[DFT (r2SCAN)] alpha-quartz GeO2 (P3121): volume = 14 Å³ per atom; vs measured: volume = 13.54 Å³/atom (298 K, diffraction)
[HSE06+D3] CdI2-type titanium dichloride (P-3m1) (remark: it relaxed far from the starting structure): volume = 22 Å³ per atom
[vdW-DF3-opt2] half-Heusler ZrCoSb: volume = 19 Å³ per atom
[revPBE+D3] blue bronze K3Mo10O30: longitudinal sound speed = 4.77 km/s, speed of sound (shear) = 2.85 km/s, characteristic Debye temperature Θ = 352 K; vs measured: K0.30MoO3 (alloy, C2/m): Debye temperature = 320 K (calorimetric, low-temperature specific heat)
[HSEsol] Mo2BC (Cmcm): second-order elastic constant C33 = 658 GPa, second-order elastic constant C44 = 201 GPa, second-order elastic constant C66 = 212 GPa
[vdW-DF2] K2EuSiSe5 (P2_1/c): length of lattice vector a = 12.070 Å, lattice parameter b = 10.136 Å, unit cell dimension c = 9.107 Å, interaxial angle β = 90.38 degrees
[r²SCAN0] RbTi2(PO4)3 (R-3c): enthalpy of formation = -2.9 eV atom⁻¹
[PBE+D3] In4(P2S6)3 (P21/c): volume = 22 Å³ per atom; vs measured: volume = 22.39 Å³/atom (diffraction)